Calculated properties

Within DFT-PBEsol, 10H-SiC (P3m1) (+2.4% isotropic strain within the (0001) plane) is found to have a volume of 10.8 Å³/atom. In experiments on unstrained SiC (P3m1), the volume is 10.34 Å³/atom (diffraction).

Pb$_7$Ge$_3$Sn$_4$ (R3m) (under 1.5 GPa pressure) was studied in PET-OMAD-S (machine-learned potential), where its volume equals 33.9 Å³/atom.

MgZn4S3Se2 (R3m) was studied in DFT-PBE, where its volume equals 22.1 Å³/atom.

Within PET-OMat-S (machine-learned potential), CoMn (Pm$\bar{3}$m) (+1.5% isotropic strain within the (111) plane) is found to have a volume of 11.8 Å³/atom.

Within EAM (force field), AuPt (Pm$\bar{3}$m) is found to have a volume of 17.1 Å³/atom.

Sn$_3$Rh$_9$Gd$_3$Si$_2$ (P$\bar{6}$2m) was studied in PBE+U, where its volume equals 17.5 Å³/atom.

Within DFT-r2SCAN, InAu (P4/mmm) is found to have a volume of 20.7 Å³/atom.

Ag2S (Pn-3m) was studied in PET-MAD-S 1.6 (machine-learned potential), where its volume equals 26.6 Å³/atom. As measured, Ag2S (P21/c) has a volume of 17.97 Å³/atom (diffraction).